Computed values

monoclinic In$_{4}$AsPSb$_{2}$ [No. 6] by PET-OMAD-S (machine-learned potential) → energy of mixing from In2PSb and In2AsSb in the P3m1 structure -0.390 meV/atom
MgO by DFT-HSE06 → calculated band gap 6.19 eV [measured: band gap = 7.5 eV (rocksalt, direct)]
trigonal TiSeTe [No. 156] by r2SCAN+rVV10 → density of states within about 0.2 eV of the Fermi level 0.352 states/eV per atom, mean Fermi velocity 4.012 10⁵ m/s
tetragonal W$_{2}$NiAl$_{5}$ [No. 123], neutral vacant W site (next to 12 Al), 32-atom cell by DFT-PBEsol → mean outward shift of the defect site's first shell of neighbours 0.047 Å, largest shift of a host atom 0.473 Å
trigonal Ti$_{3}$CN$_{2}$(10$\bar{1}$0) surface [No. 164], 5.2 Å film by DFT-PBEsol → work function 3.84 eV
hexagonal MnMoN$_{2}$ [No. 194] by DFT-r2SCAN (remark: doubtful) → spin polarisation near the Fermi level -16.64 %
columbite TiO$_{2}$(100) surface, 11.3 Å film by WC (remark: doubtful: it includes the strain energy of another functional's geometry) → surface energy 1.31 J/m2 [measured: TiO2 (rutile, P42/mnm): mean surface energy = 2.2 J/m² (anhydrous surface)]
β-Li$_{5}$AlO$_{4}$ by PBE0@PBE → calculated smallest direct gap 7.581 eV
body-centered cubic Au(111) surface, 3.7 Å film by WC → density of states within about 0.2 eV of the Fermi level 0.408 states/eV per atom
trigonal PbCdSnTe$_{3}$ [No. 156] by DFT-r2SCAN → volume 31.7 Å³/atom
rhombohedral In$_{5}$NAs$_{4}$ [No. 160] by DFT-PBE → lattice constant a 4.224 Å, lattice constant c 51.94 Å, density 5.511 g/cm³, mean distance to the nearest neighbour 2.526 Å, shortest distance between two atoms 2.180 Å
alpha-cristobalite GeO$_{2}$ by DFT-PBEsol → calculated widest gap near the Fermi level 3.379 eV, calculated gap between filled and empty levels 3.379 eV [measured: GeO2 (rutile, P42/mnm): optical gap = 5.35 eV (direct-allowed transition)]
LiC6 [P6/mmm], (10-10) surface, 11.2 Å film by PBE+D3(BJ) → density of states within about 0.2 eV of the Fermi level 0.281 states/eV per atom
orthorhombic ScNbSi$_{4}$(110) surface [No. 22], 6.4 Å film by DFT-PBEsol → calculated band gap 0.00 eV
orthorhombic PdPt$_{2}$Ni [No. 47] by DFT-PBE → formation energy -0.04 eV/atom
orthorhombic MnP [Pnma], (001) surface, 11.7 Å film by DFT-PBE → surface energy 1.95 J/m2
orthorhombic WMoTe$_{4}$ [No. 59] by DFT (LDA) (remark: doubtful) → electron effective mass 0.47 m_e
AuCu3-type YSn$_{3}$ [No. 221] by DFT-r2SCAN → mean Fermi velocity 7.611 10⁵ m/s
HfCl4 [P2/c] by PBE+D3(BJ) → volume 27.3 Å³/atom [measured: volume = 27.35 Å³/atom (diffraction)]
tetragonal Y$_{2}$AlIn$_{5}$ [No. 139] by DFT-r2SCAN → formation energy -0.49 eV/atom
tetragonal ErTaO$_{4}$ [No. 119] by DFT-PBEsol → lattice constant a 3.987 Å, lattice constant c 10.91 Å, density 7.891 g/cm³, mean distance to the nearest neighbour 2.009 Å, shortest distance between two atoms 1.964 Å
monoclinic YGa$_{3}$Sc$_{6}$N$_{10}$ [No. 6] by HSEsol → calculated band gap 1.86 eV
tetragonal TiNiSi$_{4}$(101) surface [No. 123], 9.5 Å film by DFT-PBEsol → surface energy 1.58 J/m2
orthorhombic MgZn$_{2}$O$_{3}$ [No. 36] by DFT-PBE → calculated band gap 1.54 eV [measured: MgZn2O3 (alloy, P63mc): band gap = 3.99 eV (film, optical transmission)]